Calculated properties

| compound | space group | method | remark | result | measured |
|---|---|---|---|---|---|
| TaCa2RbO5 | Immm | r2SCAN+D3(BJ)-ATM | doubtful | hole eff. mass (directional harmonic avg.) 2.128 m0 | - |
| Li2YScI8 | C2/m | rVV10 | - | hole eff. mass (directional harmonic avg.) 0.699 m0; shear modulus (VRH average) 8.17 GPa; modulus of elasticity (Hill average) 21.12 GPa; highest zone-center phonon frequency of the computed cell 259.7 cm⁻¹; mixing energy relative to LiYI4 and LiScI4 in the P2/m structure 1.791 meV per atom; Poisson's ratio (Hill) 0.292 | - |
| BiAgCaO4 | I-4 | PBEsol | doubtful | hole eff. mass (directional harmonic avg.) 5.459 m0 | - |
| half-Heusler IrNbGe | - | v2-sregTM | doubtful | hole eff. mass (directional harmonic avg.) 0.680 m0 | - |
| SbNSe | P21/c | rVV10 | - | hole eff. mass (directional harmonic avg.) 0.303 m0; highest zone-center phonon frequency of the computed cell 2284 cm⁻¹; Poisson's ratio (Hill) 0.264 | - |
| PbSnSr3Li4N6 | Cm | MS0 | doubtful: the cell isn't fully relaxed | hole eff. mass (directional harmonic avg.) 0.689 m0 | - |
| AlNaCs2Br6 | Fm-3m | MS0 | doubtful | hole eff. mass (directional harmonic avg.) 1.381 m0 | - |
| MgCdZn2TeS3 | Cm | r2SCAN | - | hole eff. mass (directional harmonic avg.) 0.355 m0; highest zone-center phonon frequency of the computed cell 313.0 cm⁻¹; mixing energy relative to MgCdZn2S4 and MgCdZn2Te4 in the Cm structure 38.26 meV per atom | - |
| Zn3MgHg2S6 | Cm | LDA | - | hole eff. mass (directional harmonic avg.) 0.269 m0 | - |
| ZnNa2SiSe4 | I-42m | r2SCAN | - | hole eff. mass (directional harmonic avg.) 0.934 m0 | - |
| YSi2NbO8 | I-4m2 | PBEsol | - | hole eff. mass (directional harmonic avg.) 2.407 m0; shear modulus (VRH average) 94.61 GPa; modulus of elasticity (Hill average) 246.5 GPa; elastic stiffness coefficient c11 387.5 GPa; elastic stiffness coefficient c12 60.27 GPa | - |
| ScLiSSe | Cc | PBEsol | doubtful | hole eff. mass (directional harmonic avg.) 2.966 m0 | - |
| Mg2Zn3Se3Te2 | Cm | PBEsol | doubtful | hole eff. mass (directional harmonic avg.) 0.299 m0 | - |
| MgSiO3 | C2/m | PBEsol | - | hole eff. mass (directional harmonic avg.) 2.542 m0; shear modulus (VRH average) 84.71 GPa; modulus of elasticity (Hill average) 210.6 GPa; Poisson's ratio (Hill) 0.243; longitudinal wave velocity of the polycrystalline aggregate 8.662 km/s | MgSiO3 (Pbca): Poisson's ratio 0.215 (295 K, Voigt-Reuss-Hill average of measured elastic constants); MgSiO3 (Pnma): longitudinal speed of sound 11.03 km/s (isotropic average of Brillouin elastic constants); MgSiO3 (perovskite): shear modulus 177 GPa (single crystal, aggregate average, Brillouin spectroscopy); MgSiO3 (phase not stated): Young's modulus 90 GPa (ceramic) |
| InScSSe | R3m | optB88-vdW | doubtful: the gap is so narrow that the bands may be inverted | hole eff. mass (directional harmonic avg.) 0.289 m0 | - |
| HgSnSrO2Br2 | Cm | r2SCAN | doubtful | hole eff. mass (directional harmonic avg.) 1.478 m0 | - |
| MgHg2PbS4 | I-4 | PBEsol | - | hole eff. mass (directional harmonic avg.) 1.096 m0; shear modulus (VRH average) 5.25 GPa; modulus of elasticity (Hill average) 15.24 GPa; elastic stiffness coefficient c11 60.98 GPa; elastic stiffness coefficient c12 47.23 GPa; elastic stiffness coefficient c13 48.57 GPa | - |
| FeFrF6 | R-3 | r2SCAN | doubtful | hole eff. mass (directional harmonic avg.) 8.382 m0 | - |
| Ra3SrSe4 | Cmmm | PBEsol | doubtful | hole eff. mass (directional harmonic avg.) 0.566 m0 | - |
| PbNb2O6 | C2/m | HSEsol | doubtful | hole eff. mass (directional harmonic avg.) 0.694 m0 | - |
| MgCdO2 | I-42d | LDA | - | hole eff. mass (directional harmonic avg.) 0.838 m0; shear modulus (VRH average) 30.37 GPa; modulus of elasticity (Hill average) 84.19 GPa; elastic stiffness coefficient c11 145.9 GPa; elastic stiffness coefficient c12 115.8 GPa | - |
| BaSrCdP2 | Cmc21 | r2SCAN | - | hole eff. mass (directional harmonic avg.) 0.379 m0 | - |
| PbGa2HgBr4 | C2/m | PBEsol | - | hole eff. mass (directional harmonic avg.) 0.361 m0; shear modulus (VRH average) 8.03 GPa; modulus of elasticity (Hill average) 21.44 GPa; Poisson's ratio (Hill) 0.336; longitudinal wave velocity of the polycrystalline aggregate 2.288 km/s | - |
| CaRbH2F | P4/mmm | N12 | - | hole eff. mass (directional harmonic avg.) 0.883 m0; shear modulus (VRH average) 23.20 GPa; modulus of elasticity (Hill average) 56.02 GPa; elastic stiffness coefficient c11 54.94 GPa; elastic stiffness coefficient c12 9.30 GPa | - |
| MgNa2SiTe4 | I-42m | r2SCAN | - | hole eff. mass (directional harmonic avg.) 0.683 m0 | - |
| InAgAt4 | I-4 | r2SCAN+D4 | - | hole eff. mass (directional harmonic avg.) 0.592 m0 | - |
| Al3Sb2As | Cm | r2SCAN | - | hole eff. mass (directional harmonic avg.) 0.227 m0 | - |
| BeMg4S5 | I-4m2 | PBEsol | - | hole eff. mass (directional harmonic avg.) 0.750 m0; shear modulus (VRH average) 21.83 GPa; modulus of elasticity (Hill average) 58.77 GPa; elastic stiffness coefficient c11 100.5 GPa; elastic stiffness coefficient c12 31.18 GPa | - |
| Zn2Ge2P2SbAs | P1 | GLLB-SC | - | hole eff. mass (directional harmonic avg.) 0.128 m0 | - |
| B3N2P | Imm2 | AM05 | doubtful | hole eff. mass (directional harmonic avg.) 0.311 m0 | - |
| AgK2RbO2 | I4/mmm | PBEsol+D3 | - | hole eff. mass (directional harmonic avg.) 2.195 m0 | - |
| Pb4SnS5 | C2/m | r2SCAN | doubtful | hole eff. mass (directional harmonic avg.) 0.122 m0 | - |